Simulation summary

PBE predicts that NiPtAl3 in P3m1 (on the lattice of NiCuAl3) has an electronic DOS in a window of about ±0.2 eV centered on the Fermi energy of 0.204 states/eV per atom.

LDA gives Au3Ag2Sn in C2/m (+2.4% biaxial strain in the (001) plane) (remark: doubtful) a strain-induced change in total energy of 14.32 meV atom⁻¹.

HSE06@PBE gives Cd2SeTe in R3m (-2.4% biaxial strain in the (0001) plane) a calculated band gap of 0.8 eV.

PBE gives fluorite calcium difluoride a calculated band gap of 7.1 eV. As measured, CaF2 (Fm-3m) has a band gap of 12.0 eV (approximate value).

PBEsol predicts that Cd₃Zn₃SeTe₅ in Cm, no. 8 has a volume of 30 Å³/atom.

PBE predicts that PtZnSn₈ in C222, no. 21 has a volumetric mass density of 7.864 g/cm^3, a mean distance to the closest neighbouring atom of 2.842 Å, an a-axis length of 6.547 Å, a length of lattice vector b of 11.91 Å, a c-axis lattice parameter of 6.554 Å and a Pt-site bond length averaged over the 8 nearest neighbours of 2.837 Å.

r²SCAN gives α-silver orthovanadate (biaxially strained by -2.25% in the (001) plane) a lowest optical phonon frequency at Γ (imaginary shown as negative) of 42.08 cm⁻¹, a mean clamped-ion dielectric constant of 5.865 and a directionally averaged long-wavelength refractive index of 2.422.

PBE predicts that PtSi5C5Sn in P3m1 (+0.8% uniaxial strain along [1-100]) has an electronic DOS in a window of about ±0.4 eV centered on the Fermi energy of 0.112 states/eV per atom.

PBEsol+SOC predicts that an isolated sheet of TiTaS₂Te₂ has a work function of 4.7 eV.

PBEsol predicts that SrLaInO₄ in I4mm, no. 107 (remark: without LO-TO splitting) has a highest Γ-point phonon frequency of 704 cm⁻¹.

PBE predicts that lonsdaleite (carbon) has a calculated minimum direct energy gap of 5.001 eV. Experimentally, C (diamond, Fd-3m) has a smallest direct gap of 7.0 eV (approximate, optical spectrum threshold).

GFN1-xTB (tight binding) gives ZrSSe in P3m1, no. 156 (+1.2% uniaxial strain parallel to [11-20]) (remark: doubtful: it relaxed to a cell whose proportions differ from the given one's by over 8%) a strain-induced change in total energy of 0.688 meV atom⁻¹ and a uniaxial normal stress (compression negative) of 0.802 GPa.

SevenNet-l3i5 (machine-learned potential) predicts that ordered InP₀.₇₅As₀.₂₅ in Amm2, no. 38 has a volume of 27 Å³/atom.

PBE predicts that Co₉PtNi₂ in P4/mmm, no. 123 has a total magnetic moment per atom of 1.4 μB/atom.

PET-MAD-S 1.6 (machine-learned potential) predicts that rock-salt stannous telluride (biaxially strained by +1% in the (110) plane) has a volume of 33 Å³/atom. In the lab, unstrained SnTe (Fm-3m) shows a volume of 31.11 Å³/atom (diffraction).

rVV10 gives GeBiSb₃Se₇ in P3m1, no. 156 (remark: doubtful: the gap is so narrow that the bands may be crossed or inverted) a calculated minimum direct energy gap of 0.019 eV.

PBEsol predicts that Fe₂OS in P3m1, no. 156 (remark: not the ground state; doubtful) has an electronic DOS in a window of about ±0.2 eV centered on the Fermi energy of 0.626 states/eV per atom, a Fermi velocity averaged over the Fermi surface of 2.391 10⁵ m/s, a spin polarization near the Fermi level of 30.20 % and a largest single-site spin moment (m_max) of 1.751 μ_B.

HSE06@PBE predicts that Cd5HgS3Se3 in Cm has a calculated minimum direct energy gap of 1.370 eV.

PET-OMAD-S (machine-learned potential) gives Li2TaNbO6 in R3 (+4.5% biaxial strain in the (0001) plane) a volume of 12 Å³/atom.

PBE predicts that In₂GeSiO₇ in Cm, no. 8 (+3.6% biaxial strain parallel to (001), zero out-of-plane strain) has a mean distance to the closest neighbouring atom of 1.802 Å, a shortest Ge nearest-neighbour distance of 1.761 Å and a first-shell Ge bond distance (max.) of 1.793 Å.

LDA gives GaAlP2 in P-4m2 (-2.4% biaxial strain in the (100) plane, other dimensions held) an orientationally averaged effective hole mass (harmonic average) of 0.275 m_e.

LDA gives Ta₆AgAl in Pm-3, no. 200 (biaxially strained by +0.75% in the (001) plane) a volumetric mass density of 14.95 g/cm^3, a mean distance to the closest neighbouring atom of 2.630 Å, a shortest Al nearest-neighbour distance of 2.854 Å, a first-shell Al bond distance (max.) of 2.878 Å and a strain perpendicular to the (001) plane of -0.518 %.

PET-MAD-S 1.6 (machine-learned potential) gives ordered Sc₀.₅In₀.₅N in P4/mmm, no. 123 (-0.5% uniaxial strain parallel to [001]) a strain-induced change in total energy of 0.241 meV atom⁻¹ and a uniaxial normal stress (compression negative) of -1.311 GPa.

PET-OMAD-S (machine-learned potential) predicts that Cr3MoO12 in R-3 (remark: without LO-TO splitting) has a highest Γ-point phonon frequency of 924 cm⁻¹.